Simulation summary

[DFT (r2SCAN)] Mo1 Ni1 P8 (#163): B0 = 146 GPa
[DFT (r2SCAN)] bismite (Bi2O3): B0 = 55 GPa; vs measured: bulk modulus = 85.4 GPa (alpha, monoclinic, powder, 300 K, high-pressure synchrotron XRD)
[DFT (r2SCAN)] Li2 Mn4 N3 (#14): B0 = 98 GPa
[DFT (r2SCAN)] Fe13 Ge2 (#2): B0 = 163 GPa